As measured, KB3H8 (P21/m) has a = 5.573, b = 8.128, c = 5.323 Å (221 K, synchrotron powder X-ray diffraction, on the paper's own axes). KB₃H₈ (P2₁/m, #11) was studied in HSE06, where its cell parameter a equals 5.294 Å, its b-axis lattice constant equals 8.152 Å and its lattice constant c equals 5.724 Å.

Within r2SCAN, bismuth on the scandium site (Bi(Sc)) (site 1 of 3) in Y₃Sc₅S₈ (R3̄m, #166) (1 in 10) (remark: doubtful: the result may have an error that comes from the set-up or the analysis) is found to have an average of the 6 shortest interatomic distances from the doping site of 3.101 Å.

Ca₃Mg₄La (P4/mmm, #123) was studied in r2SCAN-L, where its N(E) within ~0.4 eV of EF equals 0.942 states/eV per atom.

Tin on the aluminum site (Sn(Al)) (site 3 of 3) in Ca₂MgAu₃Al₄ (C222, #21) (1 in 12) was studied in BEEF-vdW (remark: doubtful: it includes the strain energy of another functional's geometry), where its energy of substitution equals -0.14 eV.